Hf2InC MAX phase in P63/mmc, +2.4% uniaxial strain along [1-100]; GGA-PBE; density of states within about 0.2 eV of the Fermi level: 0.251 states/eV per atom; energy relative to the unstrained cell: 7.796 meV/atom; uniaxial stress, positive in tension: 5.701 GPa
trigonal WTaS2Se2 in P3m1; GGA-PBE; density of states within about 0.2 eV of the Fermi level: 0.431 states/eV per atom
trigonal GeSSe in P3m1, uniaxial [11-20] strain of -2%; PBE+D3(BJ); density of states within about 0.2 eV of the Fermi level: 0.210 states/eV per atom; energy relative to the unstrained cell: 2.641 meV/atom; uniaxial stress, positive in tension: -2.110 GPa
hexagonal BiIn7 in P-6m2; GGA-PBEsol; density of states within about 0.2 eV of the Fermi level: 0.518 states/eV per atom
TiV2 in Fd-3m, -0.75% uniaxial strain along [111]; optB88-vdW; density of states within about 0.2 eV of the Fermi level: 2.540 states/eV per atom
cubic PtMnSb in F-43m; DFT-LDA; density of states within about 0.2 eV of the Fermi level: 0.245 states/eV per atom; mean Fermi velocity: 8.091 10⁵ m/s; spin polarisation near the Fermi level: 99.12 %; largest spin moment on one atom: 3.608 μB; vs observed: ordered moment 4.02 μB (for Mn, XMCD sum rules)
Ti2NbN3 in P-3m1; GGA-PBE; density of states within about 0.2 eV of the Fermi level: 0.452 states/eV per atom
hexagonal CrNbGe in P-62m, uniaxial [0001] strain of +1.5%; GGA-PBE; density of states within about 0.2 eV of the Fermi level: 0.586 states/eV per atom
antifluorite SnMg2 in Fm-3m, [001], [110] shear strain component = +1.5%; PBE+SOC; density of states within about 0.2 eV of the Fermi level: 0.097 states/eV per atom
rhombohedral NbHfSi2 in R-3m; GGA-PBEsol; density of states within about 0.2 eV of the Fermi level: 0.552 states/eV per atom; mean Fermi velocity: 4.094 10⁵ m/s
tetragonal AlAgTi2 in P4/mmm, lattice fixed to that of Ti2RuAl; MS2; density of states within about 0.2 eV of the Fermi level: 0.987 states/eV per atom; mean Fermi velocity: 1.900 10⁵ m/s
LuTbFe4 in F-43m; GGA-PBEsol; density of states within about 0.2 eV of the Fermi level: 1.853 states/eV per atom; spin polarisation near the Fermi level: -53.28 %; largest spin moment on one atom: 6.104 μB
CaBe2Ge2-type Pt2SrAs2, (100)-plane biaxial strain: -2.4%; GGA-PBEsol; density of states within about 0.2 eV of the Fermi level: 0.511 states/eV per atom; mean in-plane stress, positive in tension: -3.775 GPa
rock-salt TiN in Fm-3m, (001)-plane biaxial strain: -3%; revPBE; density of states within about 0.2 eV of the Fermi level: 0.398 states/eV per atom; mean Fermi velocity: 7.325 10⁵ m/s
monoclinic ordered Hf0.75Zr0.25N in C2/m, +3% strain along [010], no Poisson relaxation; GGA-PBEsol; density of states within about 0.2 eV of the Fermi level: 0.318 states/eV per atom; energy relative to the unstrained cell: 14.74 meV/atom; uniaxial stress, positive in tension: 13.44 GPa
hexagonal Li6CS in P-6m2, under biaxial strain of +3% in the (0001) plane, other dimensions fixed; AM05; density of states within about 0.2 eV of the Fermi level: 0.101 states/eV per atom; energy relative to the unstrained cell: 7.266 meV/atom; mean in-plane stress, positive in tension: 2.998 GPa
monoclinic ordered NbAs0.25P0.75 in Cm; r2SCAN+rVV10 (remark: doubtful); density of states within about 0.2 eV of the Fermi level: 0.140 states/eV per atom
hexagonal Ni3Pd3GeSi2 in P-6, under biaxial strain of +1.5% in the (0001) plane, other dimensions fixed; SCAN; density of states within about 0.2 eV of the Fermi level: 0.261 states/eV per atom
PtCuAl4 in P4/mmm, at 2 GPa; GGA-PBE; density of states within about 0.2 eV of the Fermi level: 0.351 states/eV per atom
rhombohedral BiTe in R-3m, under biaxial strain of +2.25% in the (0001) plane, other dimensions fixed; GGA-PBE; density of states within about 0.2 eV of the Fermi level: 0.661 states/eV per atom
orthorhombic HCoSe2 in Cmcm, at 5 GPa; GGA-PBEsol; density of states within about 0.2 eV of the Fermi level: 0.406 states/eV per atom
face-centered cubic Pd; GGA-PBEsol; density of states within about 0.2 eV of the Fermi level: 2.127 states/eV per atom; mean Fermi velocity: 2.997 10⁵ m/s; Drude plasma energy (mean over directions): 7.464 eV; resistivity times mean free path, ρλ (mean over directions): 4.078 10⁻¹⁶ Ω m²; vs observed: plasma energy 6.5 eV (crystalline, Drude range up to 0.16 eV, damping 0.16 eV, optical)
hexagonal GaLu2P3 in P-6m2; GGA-PBE (remark: doubtful); density of states within about 0.2 eV of the Fermi level: 0.236 states/eV per atom
cubic ordered Ta0.5Nb0.5V2 in F-43m; r²SCAN; density of states within about 0.2 eV of the Fermi level: 1.510 states/eV per atom
tetragonal ZnCu2Ni in P4/mmm, uniaxial [001] strain of +3%; GGA-PBEsol; density of states within about 0.2 eV of the Fermi level: 0.292 states/eV per atom; energy relative to the unstrained cell: 4.033 meV/atom; uniaxial stress, positive in tension: 3.774 GPa
Ta3Mg in Pm-3n; GGA-PBEsol; density of states within about 0.2 eV of the Fermi level: 1.325 states/eV per atom
monoclinic V2Co3PtSi2 in Pm; r²SCAN; density of states within about 0.2 eV of the Fermi level: 0.598 states/eV per atom
rhombohedral MoReS2Se2 in R3m; DFT-LDA; density of states within about 0.2 eV of the Fermi level: 0.508 states/eV per atom
tetragonal RuNi in P4/mmm; WC; density of states within about 0.2 eV of the Fermi level: 1.431 states/eV per atom; mean Fermi velocity: 3.576 10⁵ m/s
hexagonal Mg2Li in P63/mmc, uniaxial [0001] strain of -1%; GGA-PBE (remark: doubtful); density of states within about 0.2 eV of the Fermi level: 0.384 states/eV per atom
tetragonal MgCu3PdV3 in P4mm, lattice fixed to that of V3PdCu3Zn; GGA-PBEsol; density of states within about 0.2 eV of the Fermi level: 0.585 states/eV per atom
ZrSnS2Te2, two-dimensional (2D) nanosheet, +1.5% equibiaxial in-plane strain; rev-vdW-DF2; density of states within about 0.2 eV of the Fermi level: 0.302 states/eV per atom; energy relative to the unstrained cell: 4.104 meV/atom; mean in-plane stress, positive in tension: 0.938 N/m